When ordered GaAs0.75P0.25 [#215] is calculated with PBEsol, the lattice parameter a is 5.605 Å, the theoretical density is 5.041 g/cc and the mean nearest-neighbour distance is 2.405 Å.

When ordered NiGe0.25Si0.75 [#36] is calculated with PET-OMat-S (machine-learned potential) (remark: doubtful: it relaxed to a cell whose proportions differ from the given one's by over 8%), the average volume per atom is 12.5 A^3/atom.

When ordered Si0.5Sn0.5 [#40] is calculated with LDA, the electronic DOS in a window of about ±0.2 eV centered on the Fermi energy is 0.059 states/eV per atom.

When ordered Hf0.5Zr0.5VO4 [#21] is calculated with PBE+U, the net magnetic moment μ is 0.17 μB/atom.

We ran PBEsol on Mg3As2 (trimagnesium diarsenide) [#164] (constrained to the Mg3Sb2 lattice) (remark: doubtful: the gap is so narrow that the bands may be crossed or inverted) and found that its theoretical minimum direct energy gap is 0.026 eV. Experiment gives unstrained Mg3As2 (cubic, Ia-3) a band gap of 2.6 eV.

We ran PBE+U on Co2MnNi3O8 [#166] and found that its E_f is -1.39 eV per atom.

When τ-MnAl [P4/mmm] (on the lattice of MnGa) is calculated with LDA, the net magnetic moment μ is 1.09 μB/atom.

We ran PBE on ordered Co2Hf0.5Zr0.5Si2 [#12] ((100) biaxial strain, ε = +1.5%) and found that its average volume per atom is 13.7 A^3/atom.

When AuAlTe2 [P3m1] is calculated with optB88-vdW, the average volume per atom is 32.7 A^3/atom.

We ran PET-OMat-S+D3(BJ) (machine-learned potential) on SnO (tin(II) oxide) [#36] and found that its average volume per atom is 17.2 A^3/atom. In the lab, it shows a volume of 19.88 Å³/atom (diffraction).

We ran PBE on layered hexagonal aluminium nitride [#194] ((10-10) biaxial strain, ε = -1.5%) and found that its static dielectric constant κ is 17.5. In the lab, unstrained AlN (wurtzite, P63mc) shows a static permittivity of 8.5 (approximate).

When CoO [P42/mmc] is calculated with LDA, the electronic DOS in a window of about ±0.2 eV centered on the Fermi energy is 1.121 states/eV per atom, the mean Fermi velocity ⟨vF⟩ is 1.628 10⁵ m/s, the spin polarization near the Fermi level is -59.18 % and the largest local spin magnetic moment μ_spin is 0.423 μB. As measured, CoO (Fm-3m) has an ordered moment of 3.8 μB (for Co, bulk).